First-principles data

When Zr2PbO2 (I4/mmm) is calculated with DFT-r2SCAN, the calculated energy gap is 0.00 eV.
We ran DFT-r2SCAN on BeCdSn2Sb3As (Cm) and found that its calculated energy gap is 0.00 eV.
We ran PBEsol+DMFT on Ta2NbV2N5 (P3m1) and found that its calculated energy gap is 0.00 eV.
When Sr2PbO4-type Cd2SnO4 is calculated with DFT-r2SCAN, the calculated energy gap is 1.13 eV.
When NaGaS2 (P-3m1) is calculated with HSE12, the calculated energy gap is 2.87 eV.
When HfTiV4Mn6 (I4/mmm) is calculated with PBEsol+DMFT, the calculated energy gap is 0.00 eV.
When H4GeNCl3 (R3) (under 1 GPa pressure) is calculated with r²SCAN+D3(BJ), the calculated energy gap is 2.32 eV.
When HgSb2Se2Cl2 (C2/m) is calculated with DFT-HSE06, the calculated energy gap is 1.28 eV.
When Ta2O5 (Cmmm) (under 3 GPa pressure) is calculated with GLLB-SC, the calculated energy gap is 4.55 eV. When Ta2O5 (phase not stated) at ambient pressure is measured, the band gap is 4.2 eV (300 K).
We ran DFT-HSE06 on LuNbSe4 (P2/c) and found that its calculated energy gap is 0.83 eV.
We ran PBEsol+SOC on Ag2CdSiS3Se (Cm) and found that its calculated energy gap is 0.67 eV.
We ran evGW@r²SCAN on Cs2LiAlCl6 (Fm-3m) and found that its calculated energy gap is 7.46 eV.
When MgScPt (Cmcm) (-4.5% equibiaxial strain in (001)) is calculated with DFT-PBEsol, the calculated energy gap is 0.00 eV.
We ran MS-B86bl on 4Hb-TaS2 (P63/mmc) and found that its calculated energy gap is 0.00 eV.
When 4H-SnS2 (shear strain of +2.25% between the [1-100] and [0001] directions) is calculated with HSE06+D3(BJ), the calculated energy gap is 2.17 eV. As measured, unstrained SnS2 (4-layer polytype, P63mc) has a band gap of 2.22 eV (optical absorption).
We ran DFT-HSE06 on MoZn4 (Im-3m) and found that its calculated energy gap is 0.00 eV.
When ordered Sn0.5Ge0.5S0.5Se0.5 (R3m) ((0001) in-plane biaxial strain of +4.5%, no out-of-plane cell relaxation) is calculated with DFT-PBEsol (remark: doubtful: it relaxed to a cell whose proportions differ from the given one's by over 8%), the calculated energy gap is 0.29 eV.
We ran DD-PBE0 on ordered Sc0.25In0.5Al0.25N (R-3m) (+3.6% equibiaxial strain in (0001)) and found that its calculated energy gap is 2.12 eV.
We ran DFT-HSE06 on PbHg2TeSSe (P21) (on the lattice of CdHg2TeSSe) and found that its calculated energy gap is 1.51 eV.
We ran DFT-HSE06 on Ge7Si3 (R3m) and found that its calculated energy gap is 1.02 eV.
When YHSSe (P21/m) is calculated with mTASK, the calculated energy gap is 3.34 eV.
When CuAu-type CuInSe2 (+1.5% equibiaxial strain in (001)) is calculated with DFT-HSE06, the calculated energy gap is 0.58 eV. As measured, unstrained CuInSe2 (phase not stated) has a band gap of 1.04 eV (bulk material).
We ran DFT-HSE06 on CaMn2Si2N (I4/mmm) (remark: not the ground state) and found that its calculated energy gap is 0.00 eV.
We ran DFT-r2SCAN on CdBe4Te5 (I-4m2) and found that its calculated energy gap is 2.17 eV.